At the HSE06 level, the monoclinic Ga2Al2PSb3 (010) surface (Cm) (film 6.3 angstroms in thickness) shows an IP of 5.31 eV.

At the r2SCAN+SOC level, Pb(Al) (next to 1 Al and 11 Cu) in monoclinic intermetallic Cu8Al3 (C2/m) (16.7% Pb substitution) shows a DOS within ~0.4 eV of E_F of 0.262 states/eV per atom.

According to MACE-MPA-0 (machine-learned potential), hexagonal ZrNi2Si (zirconium nickel silicide) (P63/mmc) (remark: without LO-TO splitting) has a highest optical phonon frequency at Γ of 349 cm-1.

At the PBEsol level, the orthorhombic GaAlAsSb (100) surface (Pmm2) (film 18.8 angstroms in thickness) shows an E_surf of 0.65 J m⁻².

At the PBEsol level, the rhombohedral In3GaP2Sb2 (11-20) surface (R3m) (film 6.5 angstroms in thickness) shows an electron affinity χ of 4.61 eV.

At the LAK level, ScInAl6N8 (C2/m) (remark: doubtful: it includes the strain energy of another functional's geometry) shows a formation energy of -1.18 eV/atom.

According to LDA, Al substituting for Pt (site 3 of 4) in SnPt4S7Se3 (P3m1) (1 in 12) has a calculated highest occupied to lowest unoccupied eigenvalue gap of 0.000 eV.

According to HSE06, neutral S(W) (6-fold site) in a sheet of WSTe (supercell size: 36 atoms) has an electron affinity χ of 4.11 eV.

At the LDA level, the (11-20) surface of trigonal Ti3Pt2NiGe3 (titanium platinum nickel germanide) (P3m1) (film 8.2 angstroms in thickness) shows an electron affinity χ of 4.10 eV.

In experiments on Sb4Te3 (R-3m), the volume is 31.50 Å³/atom (293 K, diffraction). At the rev-vdW-DF2 level, Sb4Te3 (C2/m) shows a volume per atom of 32.2 Å3/atom.

According to PET-OMat-S (machine-learned potential), Ti substituting for Zr (site 2 of 2) in ScHfZr2 (Pnma) (1 in 16) has a substitutional energy of 0.23 eV.

According to r2SCAN, Sr2Cu3AuSn4 (P1) has a DOS within ~0.4 eV of E_F of 0.365 states/eV per atom and an enthalpy of mixing ΔH_mix from the C2/m end members SrCu2Sn2 and SrAu2Sn2 of -0.874 meV per atom.

At the PBEsol level, tetragonal SnZnHg2S4 (tin zinc mercury sulfide) (P-42m) shows a maximum phonon frequency at Γ (simulation cell) of 283.5 cm-1.

According to PBEsol, CaNi4Sn2 (I4/mcm) has a DOS within ~0.4 eV of E_F of 0.668 states/eV per atom.

According to PBEsol, neutral V(Mn) in cubic Ba2UMnO6 (barium uranium manganese oxide) (Fm-3m) (40 atoms per supercell, pure elements as reference) (remark: doubtful) has a defect formation energy of 1.04 eV.

As measured, PtSe2 (1T, P-3m1) has a band gap of 0.62 eV (film, bilayer, scanning tunneling spectroscopy). According to LDA+SOC, 1T-PtSe2 (P-3m1) has a calculated band gap of 0.00 eV.